DFT results

* monoclinic C3Si2Sn in Cm, +1.5% biaxial strain in the (001) plane: HSE06@PBE calculated smallest direct gap 2.223 eV
* CuBS2 in I-42d, +2.4% biaxial strain in the (001) plane: LDA calculated smallest direct gap 1.434 eV; vs expt.: unstrained CuBS2 (I-42d): band gap = 3.61 eV (powder, UV-Vis diffuse reflectance)